DFT results

With r2SCAN meta-GGA, we obtain for a (100) slab of Al2Ga2Yb (#139) (6.2 Å thick film) a surface energy of 1.05 J/m2. Calculations on a neutral Ba interstitial in BaMg6Zn4 (P-6m2) (33-atom cell, from the pure elements) with MS0 (remark: doubtful: it includes the strain energy of another functional's geometry) yield a formation energy of 2.39 eV. With HSE06 hybrid DFT, we obtain for a Sb substitutional on Se (Sb_Se) (2-fold site) in PbSe3 (#62) (1/24 substitution) a computed widest gap near the Fermi level of 0.298 eV, a computed gap between filled and empty levels of 0.298 eV, a net spin moment of the cell of 1 μB and a largest spin moment on one atom of 0.271 μB. With r2SCAN meta-GGA, we obtain for Co3W (#59) a volume of 11.4 Å³/atom. Experimentally, Co3W (P63/mmc) has a volume of 11.69 Å³/atom (diffraction). Calculations on an Au substitutional on Ge (Au_Ge) in chalcopyrite GeP2Zn (#122) (1/8 substitution) with HSE06 hybrid DFT yield a computed widest gap near the Fermi level of 1.155 eV and a computed gap between filled and empty levels of 0.000 eV. Experimentally, undoped GeP2Zn (I-42d) has a band gap of 2.05 eV (experimental pseudodirect gap quoted from Landolt-Börnstein). With GGA-PBEsol, we obtain for a (110) slab of SSb2W (#12) (12.5 Å thick film) a density of states within about 0.2 eV of the Fermi level of 0.334 states/eV per atom. With HSE06 hybrid DFT, we obtain for a (11-20) slab of BaO6Ta2 (#162) (10.7 Å thick film) an ionization potential of 8.22 eV. With sX-LDA, we obtain for a (110) slab of Ba2Se8Ti3 (#12) (6.6 Å thick film) an electron affinity of 3.91 eV. Calculations on a (110) slab of CrRh4 (#87) (4.2 Å thick film) with GGA-PBEsol yield a work function of 4.65 eV. With SOGGA11, we obtain for a Fe substitutional on Ga (Fe_Ga) (site 2 of 5) in Al3Ga5N7P (#156) (20% Fe doping) (remark: doubtful: the moment doesn't fit the electron count, so bands are partly filled on this k-mesh) a net spin moment of the cell of 3.666 μB and a largest spin moment on one atom of 3.163 μB. Calculations on a (11-20) slab of CoNiPt2 (#166) (8.0 Å thick film) with HISS yield a magnetic moment of 1.00 μB/atom. Calculations on a Be substitutional on Mn (Be_Mn) in AlB2-type B2Mn (1/8 substitution) with GGA-PBEsol yield a density of states within about 0.4 eV of the Fermi level of 0.277 states/eV per atom, a spin polarisation near the Fermi level of 5.19 %, a net spin moment of the cell of 4.332 μB and a largest spin moment on one atom of 2.381 μB. With vdW-DF-cx, we obtain for a N substitutional on S (N_S) in beta-HgS (#216) (1/16 substitution) (remark: doubtful: it includes the strain energy of another functional's geometry) a substitution energy of 3.14 eV. With r2SCAN meta-GGA, we obtain for Ge2Nb3SiTi3 (#189) a density of states within about 0.4 eV of the Fermi level of 0.755 states/eV per atom. With DFT-LDA, we obtain for Cu2Ni7 (#162) a density of states within about 0.2 eV of the Fermi level of 1.590 states/eV per atom, a spin polarisation near the Fermi level of -67.36 % and a largest spin moment on one atom of 0.497 μB. With SOGGA, we obtain for a neutral vanadium antisite on the Ta site in N5Nb2Ta2V (#187) (40-atom supercell, referenced to the pure elements) (remark: doubtful: it includes the strain energy of another functional's geometry) a formation energy of 0.35 eV. Calculations on a (100) slab of FeIr2Ni8 (#12) (12.3 Å thick film) with HISS (remark: doubtful: the run may have ended in a false, metastable or unconverged electronic or spin state) yield a density of states within about 0.2 eV of the Fermi level of 0.212 states/eV per atom and a spin polarisation near the Fermi level of 18.41 %. Calculations on a Bi substitutional on Te (Bi_Te) (site 1 of 3) in Mo2Se5Ta2Te3 (#156) (1/9 substitution) with mBEEF yield a density of states within about 0.4 eV of the Fermi level of 0.364 states/eV per atom, a spin polarisation near the Fermi level of -1.75 %, a net spin moment of the cell of 2.416 μB and a largest spin moment on one atom of 0.482 μB. Calculations on a (100) slab of CuPt5 (#12) (5.8 Å thick film) with GGA-PBEsol (remark: doubtful) yield a density of states within about 0.2 eV of the Fermi level of 1.481 states/eV per atom. Calculations on AuLa3Rh (#63) with PET-MAD-S 1.6 (machine-learned potential) yield a shear modulus (Hill average) of 12.24 GPa, a Young's modulus (Hill average) of 33.74 GPa, a Poisson's ratio (Hill average) of 0.379, a longitudinal speed of sound in a polycrystal of 2.771 km/s, a transverse speed of sound in a polycrystal of 1.224 km/s and an elastic Debye temperature of 133.7 K. Calculations on a neutral vacancy on the Sb sublattice (V_Sb) (site 4 of 7) in AlGa5InSb7 (#8) (28-atom supercell, referenced to the pure elements) with r2SCAN meta-GGA yield a formation energy of 2.59 eV. With r2SCAN meta-GGA, we obtain for a S substitutional on O (S_O) (site 2 of 3) in O8Sn3Sr2 (#12) (1/16 substitution) a lattice constant a of 12.21 Å, a lattice constant b of 6.539 Å, a lattice constant c of 5.417 Å, a mean distance from the doped site to its 2 nearest neighbours of 2.467 Å and a change in volume per atom of 2.864 %. With HISS, we obtain for a (100) slab of B-type Lu2O3 (17.9 Å thick film) an electron affinity of 1.38 eV. In the lab, Lu2O3 (Ia-3) shows an electron affinity of 2 eV. With HSE06 hybrid DFT, we obtain for a (11-20) slab of B3InN4 (#156) (5.5 Å thick film) (remark: doubtful: the cells may differ in a second way, such as a distortion that only some of them made, so their differences needn't come from the stated change) an ionization potential of 5.63 eV. Calculations on a two-dimensional (2D) nanosheet of GeInS3 (#162) (1 ML) with DFT-LDA yield an electron affinity of 4.72 eV. Calculations on BaCaMg4Au6 (I4/mmm) with WC (remark: doubtful: it includes the strain energy of another functional's geometry) yield a formation energy of -0.58 eV/atom. With MS1, we obtain for Br2Cl4Fr2Po (#139) an electron effective mass of 0.72 m_e. Calculations on a neutral vacancy on the Ti sublattice (V_Ti) in Al3Ru4Ti (#139) (32-atom host supercell) with HSE06 hybrid DFT yield a density of states within about 0.4 eV of the Fermi level of 0.650 states/eV per atom. Calculations on a (110) slab of Ag3Al5 (#123) (8.1 Å thick film) with GGA-PBEsol yield a surface energy of 1.12 J/m2. Calculations on a (010) slab of BiClO2Sr (#11) (8.4 Å thick film) with MACE-MPA-0 (machine-learned potential) yield a surface energy of 0.49 J/m2. With r²SCAN+rVV10, we obtain for a P substitutional on Ge (P_Ge) in scheelite GeO4Zr (1/10 substitution) a net spin moment of the cell of 1 μB and a largest spin moment on one atom of 0.198 μB. Calculations on a (11-20) slab of AgBaZn2 (#160) (4.5 Å thick film) with r2SCAN meta-GGA yield a mean distance to the nearest neighbour of 2.764 Å, a distance between the film's outermost nuclei of 2.397 Å and a shortest distance between two atoms of 2.518 Å.